Computed values

Formula & Space group & System & experiment & Method & Average volume per atom [Å³ per atom] \\
\hline
In₂Ga₂BAs₅ & I-4m2 & under uniaxial strain of +1.5% in the [110] direction & - & DFT-LDA & 22 \\
CsMgBeBr5 & P1 & - & - & GGA-PBEsol & 33 \\
Fe₂IrZn & P4/mmm & - & - & GGA-PBEsol & 13 \\
Li₂AuCuTe₂ & P-6m2 & - & - & r²SCAN & 22 \\
BC8 Si & - & under biaxial strain of -1% in the (111) plane & unstrained Si (Ia-3): volume 18.26 Å³/atom (diffraction) & MS1 & 18 \\
Ca₂La₂Ru & P4/mmm & - & - & r²SCAN+rVV10 & 35 \\
SrPdPt₂O₆ & Cmmm & under biaxial strain of +4.5% in the (100) plane & - & SevenNet-0 (machine-learned potential) & 14 \\
ScTiSnN & P-3m1 & - & - & HSE & 15 \\